formula	space group	system	theory	remark	result	experiment
Mg4Sn3	Immm	-	DFT (r2SCAN)	-	longest Mg–neighbour distance in the first coordination sphere 3.341 Å	-
Cd3ZnS3Se	P4/mmm	-	DFT (LDA)	-	DOS within ~0.2 eV of EF 0.223 states/eV per atom	-
FeZn5	Cmmm	-	PET-OMat-S (machine-learned potential)	-	G_VRH 36.84 GPa; VRH Young's modulus 98.02 GPa; Poisson's ratio from the Hill-averaged bulk and shear moduli 0.330; speed of sound (longitudinal, polycrystalline) 4.361 km/s; polycrystalline transverse sound velocity 2.195 km/s; Debye temperature ΘD from the average sound velocity 305.1 K	-
TiZr3Rh4	Pmmm	-	PET-OMat-S (machine-learned potential)	-	G_VRH 33.89 GPa; VRH Young's modulus 95.01 GPa; Poisson's ratio from the Hill-averaged bulk and shear moduli 0.402; speed of sound (longitudinal, polycrystalline) 4.835 km/s; polycrystalline transverse sound velocity 1.958 km/s; Debye temperature ΘD from the average sound velocity 255.6 K	-
FrKCuAuTe2	P3m1	-	PET-MAD-S 1.6 (machine-learned potential)	-	K0 29 GPa	-
C6H6	Pbca	+2.25% biaxial strain in the (010) plane	non-SCC DFTB+LJ (tight binding)	-	calculated Eg^dir 5.472 eV	unstrained C6H6 (Pbca): optical gap 4.7 eV (lowest singlet exciton)
HfTiSb	P-62m	-	DFT (r2SCAN)	-	calculated band gap Eg 0.0 eV	-
C4H5BrClN3	P-1	-	HISS	-	CBM effective mass 3.23 m_e	-
Sr2ScAgO6	Fm-3m	-	MACE-MPA-0 (machine-learned potential)	-	G_VRH 53.42 GPa; VRH Young's modulus 139.1 GPa; second-order elastic constant C11 221.7 GPa; second-order elastic constant C12 65.01 GPa; second-order elastic constant C44 41.16 GPa; Poisson's ratio from the Hill-averaged bulk and shear moduli 0.302	-
Zn3P2O8	P-1	-1.5% uniaxial strain along [010]	N12	-	directionally averaged hole effective mass (harmonic mean) 2.105 m_e	-
Mg4Ce2PtCu	Amm2	-	AM05	-	total magnetic moment per atom 0.2 μ_B/atom	-
AgCu8	I4/mmm	-	EAM (force field)	-	volume 13 A^3/atom	-
WPd2Au	R-3m	-	hybrid DFT (HSE06)	-	DOS within ~0.2 eV of EF 0.640 states/eV per atom; average vF 5.740 10⁵ m/s; second-order elastic constant C11 245.6 GPa; second-order elastic constant C12 263.5 GPa; second-order elastic constant C13 116.0 GPa; second-order elastic constant C33 304.9 GPa	-
Ca2LaAsO6	P21/c	on the lattice of Ca2LaSbO6	DFT-PBEsol	-	calculated band gap Eg 2.8 eV	-
Ca3WO6	P21/c	+2.4% uniaxial strain along [100]	hybrid DFT (HSE06)	-	strong optical absorption onset E_onset at 10 μm⁻¹ 5.006 eV; spectral reflectance at 589 nm 11.97 %; real part of the complex refractive index at 589 nm 2.058; k (589 nm) 0.000; real part of the complex refractive index at 193 nm 1.771; k (193 nm) 1.541	-
NbTaGe	I4/mmm	-	hybrid DFT (HSE06)	-	volume 17 A^3/atom	-
Nb2Co2SiGe	P-4m2	-2.4% uniaxial strain along [001]	hybrid DFT (HSE06)	-	calculated band gap Eg 1.5 eV	-
Li3AuF6	R3	-	DFT (r2SCAN)	-	volume 11 A^3/atom	-
Cu6Ga	R-3m	on the lattice of Cu6Pb	DFT (r2SCAN)	-	DOS within ~0.2 eV of EF 0.326 states/eV per atom; second-order elastic constant C11 142.8 GPa; second-order elastic constant C12 63.55 GPa; second-order elastic constant C13 32.13 GPa; second-order elastic constant C33 14.87 GPa; second-order elastic constant C44 21.15 GPa	-
Li4SnS4	I-42m	-	DFT-PBEsol	-	volume 21 A^3/atom	-
TiTaAl	P63/mmc	-	hybrid DFT (HSE06)	-	calculated band gap Eg 0.0 eV	-
CoNi2Cd	P4/mmm	-	DFT (r2SCAN)	-	second-order elastic constant C12 95.53 GPa; second-order elastic constant C13 146.3 GPa; second-order elastic constant C33 188.4 GPa; second-order elastic constant C44 91.90 GPa; largest local spin magnetic moment μ_spin 2.044 μB; Poisson's ratio from the Hill-averaged bulk and shear moduli 0.340	-
C6H18Cr2N12	R-3	+0.8% uniaxial strain along [1-100]	r2SCAN+rVV10	-	volume 10 A^3/atom	-
SrPd2ZnAl	I-4m2	-	rSCAN	-	DOS within ~0.2 eV of EF 0.410 states/eV per atom	-
GaAl2BAs4	Imm2	-	DFT (r2SCAN)	-	formation energy per atom 0.0 eV/atom	-
Pb5HgSeTe5	P3m1	-	PET-OMAD-S (machine-learned potential)	-	second-order elastic constant C11 16.07 GPa; second-order elastic constant C12 76.60 GPa; second-order elastic constant C13 37.07 GPa; second-order elastic constant C33 55.70 GPa; second-order elastic constant C44 -32.80 GPa	-
ScAsO3	R3m	-	DFT (LDA)	-	lowest zone-center optical phonon frequency (negative if imaginary) 162.9 1/cm; average high-frequency dielectric constant 4.150; direction-averaged n(0) 2.037; birefringence (ne − no) -0.139	-
YSc2InN4	Pmmm	-	optB88-vdW	without LO-TO splitting	maximum zone-center phonon frequency (no LO-TO splitting) 594 1/cm	-
Li4CdN2	C2/m	+2.4% biaxial strain in the (0001) plane	MN15-L	doubtful	k (589 nm) 0.373	-
TaNb3Pt4Si4	Pm	-	WC	-	calculated band gap Eg 0.0 eV	-
RuPt6Ni	P4/mmm	-	DFT (r2SCAN)	-	total magnetic moment per atom 0.6 μ_B/atom	-
Cd3Zn2Se2Te3	Imm2	-	Stillinger-Weber (force field)	without LO-TO splitting	maximum zone-center phonon frequency (no LO-TO splitting) 305 1/cm	-